Calculated properties

| formula | space group | system | theory | result | measured |
|---|---|---|---|---|---|
| ilmenite-type MnSnO3 | R-3 | -1.5% biaxial strain in the (0001) plane | DFT-PBEsol | a-axis length 5.282 Å; unit-cell edge length c 14.64 Å; D_calc 6.246 g/cc; mean nearest-neighbour (NN) spacing 2.052 Å; distance from manganese to the closest atom in its first coordination shell 2.079 Å; longest Mn–X distance (X = first-shell neighbor) 2.285 Å | unstrained MnSnO3 (R-3): a = 5.359, c = 14.505 Å (diffraction) |
| MoSeTe | R3m | - | PBE+D3(BJ) | a-axis length 3.393 Å; unit-cell edge length c 19.65 Å; D_calc 7.691 g/cc; mean nearest-neighbour (NN) spacing 2.595 Å | - |
| rocksalt ZrN | - | - | DFT-PBEsol | a-axis length 4.544 Å; D_calc 7.450 g/cc; mean nearest-neighbour (NN) spacing 2.272 Å | a = 4.577 Å (fcc), density 7.35 g/cm³ (cubic, theoretical density) |
| NbMo3 | P4/mmm | - | DFT-PBEsol | a-axis length 4.470 Å; unit-cell edge length c 3.163 Å; D_calc 10.00 g/cc; mean nearest-neighbour (NN) spacing 2.738 Å | - |
| GaFe2 | Cmmm | 9 GPa | DFT-PBEsol | a-axis length 3.978 Å; b 6.899 Å; unit-cell edge length c 2.466 Å; D_calc 8.904 g/cc; mean nearest-neighbour (NN) spacing 2.353 Å; distance from gallium to the closest atom in its first coordination shell 2.466 Å | - |
| Ba2SbTaO6 | P4/mmm | - | DFT-r2SCAN | a-axis length 4.203 Å; unit-cell edge length c 8.535 Å; D_calc 7.415 g/cc; mean nearest-neighbour (NN) spacing 2.230 Å | - |
| ordered W0.375Mo0.625N | Cm | -2% (001) biaxial strain | DFT-PBEsol | a-axis length 9.653 Å; b 5.562 Å; unit-cell edge length c 5.738 Å; D_calc 12.33 g/cc; mean nearest-neighbour (NN) spacing 2.131 Å; distance from tungsten to the closest atom in its first coordination shell 2.115 Å | - |
| Ba2LaNbO6 | C2/m | -1.5% biaxial strain in the (010) plane | DFT-r2SCAN | a-axis length 10.37 Å; b 6.171 Å; unit-cell edge length c 6.075 Å; D_calc 6.295 g/cc; mean nearest-neighbour (NN) spacing 2.161 Å; distance from lanthanum to the closest atom in its first coordination shell 2.349 Å | - |
| SrPbZr2O6 | I-42m | +3% biaxial strain in the (001) plane | DFT-PBEsol | a-axis length 5.926 Å; unit-cell edge length c 8.212 Å; D_calc 6.603 g/cc; mean nearest-neighbour (NN) spacing 2.206 Å; distance from strontium to the closest atom in its first coordination shell 2.637 Å; longest Sr–X distance (X = first-shell neighbor) 2.963 Å | - |
| MoFeNi2 | Pmmm | - | DFT-PBEsol | a-axis length 2.544 Å; b 3.673 Å; unit-cell edge length c 5.014 Å; D_calc 9.542 g/cc; mean nearest-neighbour (NN) spacing 2.466 Å | - |
| Al6NiEr3 | Cmcm | - | DFT-PBE | a-axis length 4.434 Å; b 14.85 Å; unit-cell edge length c 12.15 Å | - |
| Co | Fm-3m | +1.5% uniaxial strain along [111] | DFT-PBE | a-axis length 3.528 Å; D_calc 8.915 g/cc; mean nearest-neighbour (NN) spacing 2.480 Å; distance from cobalt to the closest atom in its first coordination shell 2.480 Å; longest Co–X distance (X = first-shell neighbor) 2.510 Å; avg. transverse strain εT -0.323 % | unstrained Co (fcc, Fm-3m): a = 3.54 Å (300 K), density 8.8 g/cm³ (298 K) |
| ordered CdS0.75Se0.25 | Amm2 | +3% [010] uniaxial strain | DFT-PBE | a-axis length 4.248 Å; b 8.739 Å; unit-cell edge length c 11.73 Å; D_calc 4.767 g/cc; mean nearest-neighbour (NN) spacing 2.591 Å; distance from cadmium to the closest atom in its first coordination shell 2.579 Å | - |
| spinel Co2SiO4 | - | 8 GPa | DFT-PBE | a-axis length 8.058 Å; D_calc 5.331 g/cc; mean nearest-neighbour (NN) spacing 1.769 Å; distance from silicon to the closest atom in its first coordination shell 1.649 Å; longest Si–X distance (X = first-shell neighbor) 1.649 Å; relative volume variation -3.616 % | Co2SiO4 (spinel, Fd-3m) at ambient pressure: density 5.174 g/cm³ (from X-ray cell); Co2SiO4 (γ (spinel), Fd-3m) at ambient pressure: a = 8.14 Å (single crystal, X-ray diffraction) |
| Zn2HfSnO6 | R3 | at 4 GPa | DFT-PBEsol | a-axis length 5.243 Å; unit-cell edge length c 14.04 Å; D_calc 7.807 g/cc; mean nearest-neighbour (NN) spacing 1.990 Å; distance from zinc to the closest atom in its first coordination shell 1.974 Å; longest Zn–X distance (X = first-shell neighbor) 1.986 Å | - |
| ordered Sn0.25Si0.75 | P-4m2 | -1% (110) biaxial strain | DFT-PBE | a-axis length 4.059 Å; unit-cell edge length c 5.732 Å; D_calc 3.570 g/cc; mean nearest-neighbour (NN) spacing 2.446 Å; distance from tin to the closest atom in its first coordination shell 2.570 Å; longest Sn–X distance (X = first-shell neighbor) 2.570 Å | - |